First-principles data

| Crystal | Symmetry | Case | Functional | Remark | Result | experimental value |
|---|---|---|---|---|---|---|
| Sr3Cu9Al2 | C2/m, No. 12 | Ni_Cu (4-fold site), site fraction 1/18 | r²SCAN | - | substitution energy 0.0 eV | - |
| gallium(II) sulfide | R-3m, No. 166 | Te_Ga, site fraction 1/14 | HSE06+D3(BJ) | - | calculated largest gap near EF 0.722 eV; calculated E_LUMO − E_HOMO 0.326 eV; net magnetic moment of the simulation cell (spin only) 1 Bohr magnetons; largest single-site spin moment (m_max) 0.362 Bohr magnetons | GaS (3-layer polytype, R-3m): band gap = 2.55 eV (film, room-temperature photoluminescence) |
| Ca2SnTe3 | P-3m1 | (11-20) surface, 8.9 Å film | HISS | - | ionization energy 4.8 eV | - |
| In7GaSe7S | Pm, No. 6 | O_i×, 32-atom supercell | CAM-B3LYP | - | calculated largest gap near EF 3.716 eV; calculated E_LUMO − E_HOMO 3.716 eV | - |
| AgIn2AsSe2 | I-4m2, No. 119 | - | r2SCAN+D3(BJ)-ATM | - | heat of formation -0.5 eV/atom | - |
| NiAs-type SnCu | - | - | vdW-DF3-opt2 | - | electronic DOS in a window of about ±0.4 eV centered on the Fermi energy 0.303 states/eV per atom | - |
| Hf8Al (001) | I4/mmm, No. 139 | 4.3 Å slab | optB88-vdW | doubtful: it includes the strain energy of another functional's geometry | surface energy 1.8 J/m2 | - |
| PtPbBi6I12 | R-3, No. 148 | Te_I (3-fold site), site fraction 1/24 | rVV10 | - | calculated largest gap near EF 0.929 eV; calculated E_LUMO − E_HOMO 0.000 eV | - |
| Hf3Pd5 (110) | P4/mmm, No. 123 | 4.8 Å slab | r²SCAN | - | mean NN distance 2.635 angstrom; geometric slab thickness excluding atomic radii 2.324 angstrom; min. internuclear distance 2.605 angstrom | - |
| ZrPdAg (110) | I4mm, No. 107 | 7.4 Å slab | HSE | - | calculated energy band gap 0.0 eV | - |
| Y5Pd4In (110) | P4/mmm, No. 123 | 9.9 Å slab | GGA-PBEsol | - | surface energy 1.1 J/m2 | - |
| La4PSb2As | Cmmm, No. 65 | - | GGA-PBEsol | - | calculated energy band gap 0.0 eV | - |
| LiLuSTe (11-20) | P3m1, No. 156 | 6.1 Å slab | AM05 | - | ionization energy 4.7 eV | - |
| Rb2Cs2Au8As3P | C222, No. 21 | - | GGA-PBEsol | - | threshold energy for strong absorption (10 per micrometer) 1.143 eV; reflectance at 589 nm 43.86 %; extinction coefficient k at 589 nm 2.347; refractive index at 193 nm 1.488; extinction coefficient k at 193 nm 1.182 | - |
| Au3CuSn3 | R-3 | - | r2SCAN+SOC | - | calculated energy band gap 0.0 eV | - |
| BN | F-43m | Ga substituting for B, 1 in 27 | r²SCAN | - | cell length a 3.651 angstrom; average distance from the dopant site to its 4 nearest neighbors 1.786 angstrom; lattice volume change on a per-atom basis 3.172 % | - |
| CdSiPAs | Cc | (010) surface, 8.1 Å film | HISS | - | ionization energy 5.8 eV | - |
| NbW3S6Te2 | Cm | neutral S vacancy (site 4 of 6), 24-atom cell | DFT-LDA | - | electronic DOS in a window of about ±0.4 eV centered on the Fermi energy 0.384 states/eV per atom | - |
| TaTi3Mo2Pt2 | I4mm, No. 107 | - | PET-OMAD-S (machine-learned potential) | - | K0 193 GPa | - |
| V2MoMn | - | film, in (110) orientation,, roughly 8 Å in thickness, outermost Mn sites occupied by Co | HSE | - | electron work function 4.6 eV | - |
| Mg6PtGa2 | P31m, No. 157 | Sn_Mg (13-fold site), site fraction 1/36 | GGA-PBEsol | - | cell length a 7.730 angstrom; lattice parameter c 3.316 angstrom; average distance from the dopant site to its 13 nearest neighbors 3.114 angstrom; lattice volume change on a per-atom basis 0.758 % | - |
| Be2Mg4Te3Se2S | Cm | - | r2SCAN+D4 | - | directionally averaged hole effective mass (harmonic mean) 0.500 m_0; excess enthalpy over a mechanical mixture of Cm BeMg2Te2Se and Cm BeMg2SeS2 -4.889 meV/atom | - |
| K4ThO4 | C2/m, No. 12 | - | SevenNet-0 (machine-learned potential) | - | heat of formation -2.1 eV/atom | - |
| Pd3In | P63/mmc | neutral In-on-Pd antisite, 24-atom cell | r²SCAN | - | electronic DOS in a window of about ±0.4 eV centered on the Fermi energy 0.402 states/eV per atom | - |